DFT (PBEsol) predicts that Pb4Ni3Pt2 (P3m1, no. 156) (under biaxial strain of -0.75% in the (0001) plane) has a calculated energy gap of 0.00 eV.
GW (G₀W₀@HSE06) predicts that AlCsS2 (C2/c, no. 15) (uniaxial [010] strain of -0.75%) has a calculated energy gap of 5.68 eV.
HISS gives Pt3ReY2Si4 (P-4m2, no. 115) (under biaxial strain of +1.5% in the (001) plane) a calculated energy gap of 0.00 eV.
DFT (r2SCAN) predicts that ordered Cd0.25Zn0.75Te (I-42m, no. 121) has a calculated energy gap of 1.61 eV.
DFT-LDA gives PbBPO5 (P3121) (+2.4% biaxial strain in the (10-10) plane) a calculated energy gap of 4.06 eV.
DFT (r2SCAN) gives In3BN4 (P-6m2, no. 187) a calculated energy gap of 0.00 eV.
DFT (PBEsol) gives GaZn2Cu5 (I4/mmm, no. 139) (uniaxial [110] strain of +1.2%) a calculated energy gap of 0.00 eV.
rev-vdW-DF2 predicts that CaBr2 (R-3m) (on the lattice of SrBr2) has a calculated energy gap of 3.90 eV.
hybrid DFT (HSE06) predicts that CdSrF4 (Cmcm, no. 63) has a calculated energy gap of 5.60 eV.
DFT (r2SCAN) gives Ti2NbO6 (P-31m, no. 162) a calculated energy gap of 0.00 eV.
GW (G₀W₀@PBEsol) gives Al3GaBP5 (R3m, no. 160) (under biaxial strain of +1% in the (10-10) plane) a calculated energy gap of 1.72 eV.
SCAN predicts that Ru2SrO6 (P-31m, no. 162) (under biaxial strain of +1.5% in the (11-20) plane) has a calculated energy gap of 0.00 eV. Experimentally, unstrained Ru2SrO6 (P-31m) has a band gap of 0.4 eV (single crystal, 10 K, Ru L3 RIXS).
LAK gives NbMoSeTe3 (P-6m2) (-2.25% uniaxial strain along [1-100], other dimensions held) a calculated energy gap of 0.00 eV.
MS1 predicts that SnSrBaS4 (P21/m, no. 11) has a calculated energy gap of 2.87 eV.
rMS-RPBEl predicts that AlNiNbTa (F-43m, no. 216) (at the lattice parameters of TaMoNiAl) has a calculated energy gap of 0.00 eV.
rMS-RPBEl predicts that Al4NiPtAgCu (Pmmm, no. 47) has a calculated energy gap of 0.00 eV.
DFT (r2SCAN) predicts that CuCe2O4 (I4/mmm, no. 139) has a calculated energy gap of 0.00 eV.
hybrid DFT (HSE06) predicts that HfZrNi2Si4 (P4mm) (at 4 GPa) has a calculated energy gap of 0.00 eV.
hybrid DFT (HSE06) gives InCa5 (C2/m, no. 12) a calculated energy gap of 0.00 eV.
r2SCAN0 gives In2CuAgTe4 (I-4, no. 82) a calculated energy gap of 1.73 eV.
MS2 gives AuV (P21/m, no. 11) a calculated energy gap of 0.00 eV.
hybrid DFT (HSE06) predicts that Sr4OSe3 (P4/mmm) has a calculated energy gap of 2.63 eV.
DFT (r2SCAN) gives Sc2LuLaSe6 (P3m1, no. 156) (remark: doubtful: the cell's symmetry or starting geometry may have kept it from a lower structure) a calculated energy gap of 1.21 eV.
vdW-DF3-opt2 gives C5H5FIN (P21/m, no. 11) a calculated energy gap of 1.99 eV.
hybrid DFT (HSE06) predicts that Pt6SiSb (P4/mmm, no. 123) has a calculated energy gap of 0.00 eV.
hybrid DFT (HSE06) gives AuPd3 (Cmmm) (at 6 GPa) (remark: doubtful: it relaxed to a cell whose proportions differ from the given one's by over 8%) a calculated energy gap of 0.00 eV.
hybrid DFT (HSE06) gives 1T-palladium diselenide (uniaxial [0001] strain of -2.4%) a calculated energy gap of 0.00 eV. In experiments on unstrained PdSe2 (Pbca), the band gap is 0.4 eV (powder, resistivity).
PBEsol0 predicts that Pb3Mg3Se5Te (P3m1, no. 156) has a calculated energy gap of 2.04 eV.
hybrid DFT (HSE06) predicts that V2GaC (P63/mmc) (-0.5% uniaxial strain along [1-100]) has a calculated energy gap of 0.00 eV.
DFT (r2SCAN) gives CoFe3N4 (P-43m, no. 215) (under biaxial strain of +1.5% in the (001) plane) a calculated energy gap of 0.00 eV.
HSE12 predicts that Ga3PdPt2LaCa2 (Amm2, no. 38) has a calculated energy gap of 0.00 eV.
hybrid DFT (HSE06) gives stannic oxide (P21, no. 4) a calculated energy gap of 3.69 eV. Measurements on SnO2 (P42/mnm) find a band gap of 3.7 eV (n-type).